Simulation summary

Calculations on the (101) face of chalcopyrite AgAlS2 with r2SCAN yield a surface energy γ of 0.54 J m-2.
Calculations on Ca2Mo3O8 (P-1) with r2SCAN+U yield a bulk modulus K of 125 GPa.
With HSE06, we obtain for BaSrZr2O6 (I4mm) (remark: without LO-TO splitting) a maximum zone-center phonon frequency (no LO-TO splitting) of 835 cm-1.
When YFe2 (Fd-3m) is measured, the ordered moment is 1.77 μB (MgCu2 type, for Fe) and the saturation moment per atom is 1 μB (10 K, saturation magnetisation). With r2SCAN, we obtain for cubic Laves phase YFe2 a largest site-resolved magnetic moment of 2.58 μB, a magnetic polarization J of 0.87 T, an abs((N_↑ − N_↓)/(N_↑ + N_↓)) at EF of 75 % and an energy change from FM to the most stable non-FM ordering of 81.2 meV per magnetic atom.
With r2SCAN+rVV10, we obtain for Sn2OF5 (P-1) (no spin) a formation energy of -2.54 eV/atom.
Calculations on In3AlN4 (Cm) with r2SCAN yield a modulus of rigidity (G) of 68 GPa and a modulus of elasticity of 177 GPa.
With r2SCAN, we obtain for the (112) surface of Mg2Au (I4/mcm) a work function Φ of 3.83 eV.
With r2SCAN+rVV10, we obtain for Ag2HgSiSeS3 (Cm) a crystallographic density Dx of 5.68 g cm⁻³, an E_compound − E_competing phases of 35 meV atom⁻¹ and a cohesion energy of 3.35 eV/atom.
Calculations on the (101) face of Ag2Ga2TeS3 (C2) with r2SCAN yield a surface energy γ of 0.41 J m-2.
Calculations on MgHfAl4 (F-43m) with r2SCAN, with independent particles yield an imaginary refractive index k of the film at 365 nm of 4.16 and an optical constant n of the film at a wavelength of 365 nm of 2.75.
Calculations on the (0001) face of Li2ZrP2 (P-3m1) with r2SCAN yield a work function Φ of 2.59 eV.
Calculations on Mg2ZnTe3 (Cc) with HSE06 yield a κph(300 K) along a from HSE06 Boltzmann transport calculations of 11.02 W/m-K, a HSE06-BTE κl ∥ b at room temperature of 10.19 W/m-K, a HSE06 lattice thermal conductivity κ_lat in the c direction at room temperature from the phonon Boltzmann equation of 11.13 W/m-K, a thermal-conductivity-weighted median phonon mean free path at room temperature from HSE06 BTE calculations of 256.7 nm, a mean lattice contribution to the thermal conductivity at room temperature with all elements monoisotopic (Boltzmann equation, HSE06) of 10.99 W/m-K and a fractional four-phonon scattering rate Γ4/Γ_tot of heat-carrying phonons at room temperature from the HSE06 Boltzmann transport equation (BTE) of 16.0 %.